With GGA-PBEsol, we obtain for Au1 Ga1 (#62) a density of states within about 0.4 eV of the Fermi level of 0.265 states/eV per atom. With r²SCAN, we obtain for the scheelite-type sodium perrhenate(001) surface (8.7 Å slab) a mean distance to the nearest neighbour of 1.863 Å, a distance between the film's outermost nuclei of 7.824 Å and a shortest distance between two atoms of 1.731 Å. With r²SCAN, we obtain for a (110) thin film of Hf3 Ru1 Zn2 (with a thickness of about 9 Å) a work function of 4.36 eV. With GGA-PBEsol, we obtain for a neutral Y vacancy in Y3O (P6322) (24-atom cell) a density of states within about 0.4 eV of the Fermi level of 1.134 states/eV per atom. With r²SCAN+SOC, we obtain for the Ir5 Nb4 V1(110) surface (#123) (4.0 Å slab) (remark: doubtful) a density of states within about 0.2 eV of the Fermi level of 1.110 states/eV per atom. Calculations on the Cu1 Fe2 Ni3(101) surface (#123) (12.1 Å slab) with r²SCAN yield a surface energy of 2.40 J/m2. With vdW-DF2, we obtain for a neutral native calcium interstitial in Ca3 Ge1 In3 Pd2 (#157) (27-atom cell, μ<sub>i</sub> = μ<sub>i</sub>(pure element)) (remark: doubtful: it includes the strain energy of another functional's geometry) a formation energy of 4.00 eV. With LDA+SOC, we obtain for Br3 Cl3 Cs2 K1 Mo1 (#42) a largest spin moment on one atom of 2.419 μB and a largest orbital moment on one atom, in size of 0.048 μB. Calculations on a neutral C vacancy in CrCo2GaC (P4/mmm) (30-atom cell, from the pure elements) with PET-OMat-S (machine-learned potential) yield a formation energy of 0.53 eV. With r²SCAN+D3(BJ), we obtain for aluminum on the sulfur site (site 2 of 3) in titanium trisulfide (#11) (1-in-24 replacement) (remark: doubtful) a net spin moment of the cell of 0.983 μB and a largest spin moment on one atom of 0.267 μB. With HSE, we obtain for N1 Nb1 O2 Sr1 (#108) a theoretical band gap of 2.77 eV. As measured, N1 Nb1 O2 Sr1 (alloy, I4/mcm) has a band gap of 1.9 eV (optical absorption edge). Calculations on the (001) surface of YCu4 (I4/mmm) (4.4 Å film) with LDA yield a theoretical band gap of 0.00 eV.